Computed values

Within PET-OMAD-S (machine-learned potential), a neutral Al interstitial in Zr4Al2CN [P-3m1] (32-atom supercell, elemental reference states) is found to have a formation enthalpy of -0.26 eV.
Mg2YLu3 [C2] was studied in r²SCAN+rVV10 (remark: doubtful: it includes the strain energy of another functional's geometry), where its enthalpy of mixing ΔH_mix from the R32 end members MgY2 and MgLu2 equals 6.631 meV/atom.
The (110) surface of orthorhombic tridymite (silica) [C2221] (d_slab = 13.1 Å) was studied in HSE06@PBE, where its conduction band minimum below the vacuum level equals 4.14 eV. Experiment gives SiO2 (phase not stated) an electron affinity of 0.9 eV.
A S-on-Sb substitution in AgCdSb [F-43m] (1-in-8 replacement) was studied in PBE, where its average DOS within approximately ±0.4 eV of the Fermi level equals 0.334 states/eV per atom.
a SnSeS(110) slab [Imma] (d_slab = 8.0 Å) was studied in r²SCAN, where its ionization potential equals 6.05 eV.
Within LAK, a wurtzite zinc sulphide(10-10) slab [P63mc] (d_slab = 10.0 Å) is found to have a conduction band minimum below the vacuum level of 3.37 eV. Experiment gives ZnS (zincblende, F-43m) an electron affinity of 3.9 eV.
CsCl-type CsH [Pm-3m] was studied in PET-OMat-S (machine-learned potential), where its V/N equals 28.7 A^3/atom. Measurements on CsH (Fm-3m) find a volume of 32.40 Å³/atom (diffraction).
A neutral Al vacancy (site 3 of 4) in Ga3Al5Sb8 [Cm] (32-atom cell, from the pure elements) was studied in r²SCAN (remark: doubtful), where its formation enthalpy equals 2.66 eV.
a Cd3SeTe2(010) slab [Imm2] (d_slab = 6.7 Å) was studied in HSE06@PBE, where its calculated minimum vertical band gap equals 2.186 eV.
Within PBEsol, HfZr2MoB8 [Pmmm] is found to have a unit-cell parameter a of 3.125 Å, a unit-cell edge length b of 5.398 Å and a cell length c of 6.821 Å.
Within MACE-MPA-0 (machine-learned potential), LaY7O8H8 [P4mm] is found to have a ΔEf of -2.38 eV/atom.
The (100) surface of tetragonal YC2 [I4/mmm] (7.2 Å film) was studied in LDA (remark: doubtful: it includes the strain energy of another functional's geometry), where its surface energy γ equals 1.56 J/m².
Within AM05, Ni3Sn2S2 [R-3m] is found to have a V/N of 15.8 A^3/atom. Experiment gives it a volume of 16.25 Å³/atom (diffraction).
Within PBEsol, a Ga-on-Si substitution in A15 trimolybdenum silicide [Pm-3n] (1-in-8 replacement) is found to have an average DOS within approximately ±0.4 eV of the Fermi level of 0.483 states/eV per atom.
Within PBE+U, Ba3HfO5 [I4/mcm] (remark: doubtful) is found to have a directional harmonic mean hole mass ⟨1/mh*⟩⁻¹ of 1.228 m0.
Within PET-MAD-S 1.6 (machine-learned potential), ordered Mo0.5W0.5Si2 [P4/nmm] is found to have a V/N of 13.3 A^3/atom.